Calculated properties

At the HSE06@PBE level, a (11$\bar{2}$0) slab of hexagonal CaFI [#194] (11.0 Å film) shows a calculated direct band gap of 4.722 eV. At the GGA-PBEsol level, a (11$\bar{2}$0) slab of trigonal WMoN$_2$ [#156] (5.8 Å film) shows an average distance from each atom to its closest neighbor of 1.954 Å, a z$_{max}$ − z$_{min}$ of the slab's atomic positions of 4.651 Å and a smallest interatomic separation of 1.914 Å. According to GGA-PBE, a Bi atom occupying a Si lattice site (Bi$_\text{Si}$) in monoclinic Pt$_2$GeSi [#11] (1 in 8) (remark: doubtful: it includes the strain energy of another functional's geometry) has a substitution energy E$_{sub}$ of 2.26 eV. At the HSE level, a (11$\bar{2}$0) thin film of yttrium hypocarbide (Y$_2$C) (about 7 Å thick, with Ti for the outermost Y) shows a maximum spin magnetic moment on a single atom of 0.830 Bohr magnetons. Measurements on TaC (Fm-3m) find a work function of 4.38 eV. At the LDA level, a (110) slab of rock-salt tantalum(IV) carbide (15.7 Å film) shows a vacuum work function of 4.11 eV. According to GGA-PBEsol, a Sb atom occupying a Ge lattice site (Sb$_\text{Ge}$) (6-fold site) in orthorhombic PtNi$_3$Ge$_2$Si$_2$ [#38] (12.5% Sb) has a density of states N(E) averaged over approximately E$_F$ ± 0.4 eV of 0.342 states/eV per atom. According to GGA-PBEsol, a C atom occupying a N lattice site (C$_\text{N}$) (site 6 of 6) in monoclinic InGa$_5$N$_6$ [#6] (16.7% C) has a calculated largest spacing between adjacent energy levels near the Fermi level of 0.337 eV and a calculated ε(lowest unoccupied) − ε(highest occupied) of 0.000 eV. According to GGA-PBEsol, a (11$\bar{2}$0) slab of CuPt-ordered InAlP$_2$ (6.1 Å film) (remark: doubtful: it includes the strain energy of another functional's geometry) has a specific surface energy of 0.84 J m⁻². At the MACE-MPA-0 (machine-learned potential) level, a neutral missing cadmium atom in a sheet of MgCdCl₄ (24-atom supercell, elemental reference states) shows an energy of formation of 4.48 eV. Measurements on AlN (phase not stated) find an electron affinity of 1.9 eV (clean surface, approximate). According to r²SCAN, the (110) surface of AlN [F-43m] (9.3 Å film) has a conduction band minimum below the vacuum level of 2.75 eV. At the GGA-PBE level, Co3Ir [Imm2] shows a ΔE$_f$ of 0.01 eV per atom. According to GGA-PBE, neutral Hf on the Zr site (Hf$_\text{Zr}$) in a sheet of HfZrSnSe$_6$ (36-atom cell) has a calculated largest spacing between adjacent energy levels near the Fermi level of 0.474 eV and a calculated ε(lowest unoccupied) − ε(highest occupied) of 0.158 eV. At the GGA-PBEsol level, a (010) slab of orthorhombic WMo [#74] (6.7 Å film) (remark: doubtful) shows a density of states N(E) averaged over approximately E$_F$ ± 0.2 eV of 0.911 states/eV per atom. At the SevenNet-l3i5 (machine-learned potential) level, tetragonal Hf$_2$GeSiO$_8$ [#82] shows an incompressibility of 226 GPa. At the GGA-PBE level, neutral Te on the Se site (Te$_\text{Se}$) in a sheet of HfSeTe (48-atom cell, from the pure elements) (remark: doubtful: it includes the strain energy of another functional's geometry) shows an energy of formation of 0.93 eV. At the r²SCAN+SOC level, a neutral vacant tantalum site (Va_{Ta}) (site 1 of 2) in Mo1 P4 Ta2 W1 [Amm2] (24-atom supercell, elemental reference states) (remark: doubtful: it includes the strain energy of another functional's geometry) shows an energy of formation of 3.45 eV.